B2TiV [C2/m], 4 + 4 superlattice by r²SCAN → computed band gap 0.00 eV
ErIrSi3 [I4mm] by r²SCAN → computed band gap 0.00 eV
Cu5InPbPt5 [Pmmm], 1 + 1 superlattice by HSE → computed band gap 0.00 eV
CoIrMn2Pt4 [P4/mmm], 2 + 2 superlattice by HSE (remark: not the ground state) → computed band gap 0.00 eV
CrGeO2 [R-3m] by r²SCAN → computed band gap 0.00 eV
La2C2N4BrCl [Pm], 1 + 1 superlattice by PBE0@PBE → computed band gap 6.08 eV
LaRhBC [P4/nmm] by GGA-PBEsol → computed band gap 0.00 eV
PbO (plumbous oxide) [Pmn2_1] by DD-r²SCANH → computed band gap 2.80 eV; vs experiment: PbO (P4/nmm): band gap = 1.94 eV (an indirect gap, at 300 K, by optical absorption, on a single crystal)
O2PtZn [R-3m] by DFT-LDA → computed band gap 0.00 eV
SnW3 [Pm-3n] by AM05 → computed band gap 0.00 eV
CrMnReTa4W [Pmm2], 3 + 3 superlattice by HSE → computed band gap 0.00 eV
RuWCo2 [Pmm2], 1 + 1 superlattice by MS-PBEl → computed band gap 0.00 eV
Hf2TaWSi2 [P21/m], 4 + 4 superlattice by r²SCAN → computed band gap 0.00 eV
RhBiS [P213] by r²SCANh → computed band gap 1.06 eV
CdNb2Ti [P4_2/mmc] by HSE → computed band gap 0.00 eV
Y6Ru4ZnCd [P4/mmm], 2 + 2 superlattice by GGA-PBEsol → computed band gap 0.00 eV
L12 Rh3Ti by DFT-LDA → computed band gap 0.00 eV; vs experiment: band gap = 0 eV (a metal, no gap)
ClH2I3LuY [P3m1], 2 + 2 superlattice by HSE06+D3 → computed band gap 3.88 eV
C2GaInV4 [P-3m1], 2 + 2 superlattice by r²SCAN → computed band gap 0.00 eV
Co4Fe2SiZn [P4/mmm], 1 + 1 superlattice by HISS → computed band gap 0.00 eV
NaTaO3 (sodium metatantalate) [R3c] by CAM-B3LYP → computed band gap 7.38 eV; vs experiment: NaTaO3 (phase not stated): band gap = 4.0 eV (powder, NiO-loaded photocatalyst)
AlCo2Ni [Fm-3m] by GGA-PBEsol → computed band gap 0.00 eV
NiPdPtTa [P4/nmm], 1 + 1 superlattice by r²SCAN+rVV10 → computed band gap 0.00 eV
NbSTa [P4mm], 1 + 1 superlattice by HSE06+D3(BJ) → computed band gap 0.00 eV
FIrSe [P3m1] by DD-r²SCANH → computed band gap 2.19 eV
Nb2SeS [Pmm2], 4 + 4 superlattice by SOGGA → computed band gap 0.00 eV
CrGa2Ru2 [I4/mmm] by PBEsol+DMFT → computed band gap 0.00 eV
S2Sb2Te, atomically thin sheet by HSE12s → computed band gap 1.48 eV
O4PdPtZn2 [R-3m], 1 + 1 superlattice by r²SCAN → computed band gap 0.00 eV
AlAs2GaIn2N2 [Pm], 1 + 1 superlattice by DFT-LDA → computed band gap 0.00 eV
PSnTi2 [P6_3/mmc] by r²SCAN → computed band gap 0.00 eV
ReWTe4 [P-3m1], 2 + 2 superlattice by rev-vdW-DF2 → computed band gap 0.00 eV